Calculated properties

We ran GGA-PBE on ScYO3 (P6_3/mmc, no. 194) (external pressure of 6 GPa) (remark: doubtful) and found that its hole mass (harmonic mean over directions) is 2.215 m_e.
When SrFe2P4O14 (P-1, no. 2) (-3% biaxial strain parallel to (001)) is calculated with GGA-PBEsol (remark: not the ground state; doubtful), the hole mass (harmonic mean over directions) is 1.521 m_e.
We ran GLLB-SC on a 2D slab of GeBiInTe4 (isotropic in-plane strain of -1%) (remark: doubtful) and found that its hole mass (harmonic mean over directions) is 0.340 m_e.
We ran PW91 on ordered Al0.5Ga0.5BN2 (Amm2, no. 38) (uniaxial [001] strain of -2%) and found that its hole mass (harmonic mean over directions) is 0.641 m_e.
When YScB2N4 (Cm, no. 8) is calculated with LDA (remark: doubtful), the hole mass (harmonic mean over directions) is 1.156 m_e.
When YLuO3 (R-3c, no. 167) is calculated with LDA, the hole mass (harmonic mean over directions) is 0.758 m_e.
When w-BN (P6_3mc, no. 186) is calculated with PBEsol+D3(BJ), the hole mass (harmonic mean over directions) is 0.691 m_e.
When InAlO3 (C2/m, no. 12) is calculated with WC (remark: doubtful), the hole mass (harmonic mean over directions) is 4.307 m_e.
When PbSrTi2O6 (P-6m2, no. 187) is calculated with r²SCAN, the hole mass (harmonic mean over directions) is 2.289 m_e.
When LaTiNO2 (Pmma) is calculated with r²SCAN, the hole mass (harmonic mean over directions) is 0.498 m_e.
When ordered Hf0.5Zr0.25Ti0.25O2 (P-42m, no. 111) (-1.2% biaxial strain parallel to (001)) is calculated with PW91 (remark: doubtful), the hole mass (harmonic mean over directions) is 2.463 m_e.
We ran r²SCAN on ordered In0.25Ga0.375Al0.375N (Pm, no. 6) and found that its hole mass (harmonic mean over directions) is 0.665 m_e.
When ordered InGa0.5Al0.5O3 (R3, no. 146) (+1.6% (0001) biaxial strain, out-of-plane dimension fixed) is calculated with GGA-PBE (remark: doubtful), the hole mass (harmonic mean over directions) is 2.103 m_e.
When beta-Sn3N4 (P63/m) is calculated with r²SCAN (remark: doubtful), the hole mass (harmonic mean over directions) is 2.406 m_e.
When Ta3NbO10 (Pmm2) (+4.5% uniaxial strain along [001]) is calculated with GGA-PBE, the hole mass (harmonic mean over directions) is 1.936 m_e, the energy relative to the unstrained cell is 18.44 meV/atom and the uniaxial stress, positive in tension is 9.246 GPa.
We ran GGA-PBE on ordered Hf0.5Ti0.5O2 (Pmmm, no. 47) (sheared by +2.25% between the [100] and [010] axes) and found that its hole mass (harmonic mean over directions) is 2.371 m_e, its energy relative to the unstrained cell is 1.989 meV/atom and its shear stress is 2.409 GPa.
When ordered In0.4Ga0.2Al0.4Sb (Imm2, no. 44) is calculated with GGA-PBEsol, the hole mass (harmonic mean over directions) is 0.059 m_e.
When K6Si2O7 (P2_1/c, no. 14) (uniaxial [010] strain of +0.8%) is calculated with r²SCAN (remark: doubtful), the hole mass (harmonic mean over directions) is 7.672 m_e.
When As2O5 (Fdd2, no. 43) (+2.4% (100) biaxial strain, out-of-plane dimension fixed) is calculated with GGA-PBEsol (remark: doubtful), the hole mass (harmonic mean over directions) is 8.820 m_e.
When tetragonal WO3 (P4/ncc, no. 130) (+1.2% biaxial strain parallel to (001)) is calculated with GGA-PBEsol (remark: doubtful), the hole mass (harmonic mean over directions) is 1.994 m_e.
We ran GFN1-xTB (tight binding) on GeSi7C8 (Pm) and found that its hole mass (harmonic mean over directions) is 1.033 m_e.
We ran GGA-PBE on Cd6S3SeTe2 (P3m1) (+4.5% biaxial strain in the (0001) plane) (remark: doubtful: the gap is so narrow that the bands may be inverted) and found that its hole mass (harmonic mean over directions) is 0.184 m_e.
We ran PBE+D3(BJ) on ordered W0.25Mo0.75S0.75Se1.25 (P3m1, no. 156) (+0.8% biaxial strain parallel to (0001)) and found that its hole mass (harmonic mean over directions) is 0.897 m_e, its energy relative to the unstrained cell is 1.684 meV/atom and its mean in-plane stress, positive in tension is 1.912 GPa.
We ran GGA-PBE on InGaO3 (Cm, no. 8) (uniaxially strained by -3.6% along [010], zero transverse strain) and found that its hole mass (harmonic mean over directions) is 3.776 m_e, its energy relative to the unstrained cell is 12.34 meV/atom and its uniaxial stress, positive in tension is -8.938 GPa.
We ran PBEsol+D3 on CdGa2S4 (Fd-3m, no. 227) and found that its hole mass (harmonic mean over directions) is 0.648 m_e. Experiment gives CdGa2S4 (I-4) a hole mass of 0.59 m_e (single crystal, 10 K, analysis of measured exciton spectra).
We ran r²SCAN on GaVC2 (Cm, no. 8) (+4.5% biaxial strain parallel to (001)) (remark: doubtful: the gap is so narrow that the bands may be inverted) and found that its hole mass (harmonic mean over directions) is 1.288 m_e.
We ran PBE+D3(BJ) on ordered Mg0.5Zn0.5Te (P-4m2, no. 115) (+2.4% (110) biaxial strain, out-of-plane dimension fixed) and found that its hole mass (harmonic mean over directions) is 0.271 m_e.
We ran GGA-PBE on In3Ga2AlN6 (P3m1) and found that its hole mass (harmonic mean over directions) is 0.175 m_e.
We ran GGA-PBEsol on Pb2HfSnO6 (P4/mmm, no. 123) (remark: doubtful) and found that its hole mass (harmonic mean over directions) is 1.661 m_e.
We ran GGA-PBEsol on HfSnS4 (Pc, no. 7) and found that its hole mass (harmonic mean over directions) is 0.550 m_e.
We ran GGA-PBEsol on ordered W0.75Mo0.25O3 (I4mm, no. 107) (+0.75% biaxial strain parallel to (100)) (remark: doubtful) and found that its hole mass (harmonic mean over directions) is 1.678 m_e.
We ran r²SCAN+rVV10 on ordered Sn0.3Si0.7 (R3m, no. 160) (remark: doubtful: the gap is so narrow that the bands may be inverted) and found that its hole mass (harmonic mean over directions) is 0.163 m_e.